formula & space group & system & lab value & theory & remark & result \\
\hline
NbZrN₂ & P6̄m2 & - & - & r²SCAN & - & E_f -1.57 eV/atom \\
C₂As₂F₁₂N₂Te₄ & P2₁/c & at 3 gigapascals & - & r2SCAN+D3(BJ) & - & volume per atom 16.2 Å3/atom \\
WTiSi3C5 & P3m1 & - & - & PET-OMat-S (machine-learned potential) & - & bulk modulus B_0 188 GPa \\
GeF₄ & C2/c & - & GeF4 (I-43m): volume 16.50 Å³/atom (diffraction) & HSE06+D3 & - & volume per atom 15.7 Å3/atom \\
V₅S₂Se₄Te₄ & P3m1 & - & - & rev-vdW-DF2 & - & volume per atom 21.4 Å3/atom \\
Pb₃Au₂Zn₂P₄ & P3̄m1 & sheared by +3.6% between the [112̄0] and [0001] axes & - & rSCAN & - & density of states N(E) averaged over approximately E_F ± 0.4 eV 0.181 states/eV per atom \\
PuPt₂ & Fd3̄m & - & - & r²SCAN & - & magnetic moment per atom 1.76 μB per atom \\
Pb₂Ti₄O₉F₂ & C2/m & - & - & GGA-PBEsol & - & volume per atom 12.3 Å3/atom \\
AgCNSe & Pnnm & - & - & HSE06 & - & onset energy of strong light absorption (abs. coeff. 10/μm) 4.564 eV; optical reflectivity at a wavelength of 589 nm 9.969 %; refractive index n (λ = 589 nm) 1.923; optical constant k at λ = 589 nm 0.000; refractive index n (λ = 193 nm) 2.036; optical constant k at λ = 193 nm 1.306 \\
CsRbMgCrH₆ & P3m1 & ferromagnetic (101̄0) planes stacked antiferromagnetically & - & HSE06 & - & largest atomic spin magnetic moment 1.984 μ_B \\
MoGeO₂ & P3m1 & - & - & HSE06 & - & calculated band gap 0.00 eV \\
BiAlBr₆ & R3̄ & - & - & GGA-PBEsol & doubtful & hole eff. mass (directional harmonic avg.) 2.144 mₑ \\
Sc4Te3Se & Pm-3m & Imma order with 50% unlike pairs & - & GGA-PBEsol & - & E_f -1.25 eV/atom \\
Cr₅AlSi₄ & P4/mmm & - & - & GGA-PBEsol & - & density of states N(E) averaged over approximately E_F ± 0.2 eV 0.958 states/eV per atom; largest atomic spin magnetic moment 1.792 μ_B \\
Hf₂TaSe₄Te₂ & C2/m & - & - & r2SCAN+D3(BJ) & - & a-axis length 14.37 angstrom; unit-cell parameter b 3.723 angstrom; c 9.383 angstrom; ρ 7.805 g/cm³; mean nearest-neighbour distance 2.664 angstrom; cell angle beta (conventional cell) 109.9 deg \\
RuBi₂ & Fm3̄m & - & - & r²SCAN & - & ρ 11.75 g/cm³; mean nearest-neighbour distance 2.877 angstrom; a-axis length 6.645 angstrom; shortest Ru–X distance (X any atom) 2.877 angstrom \\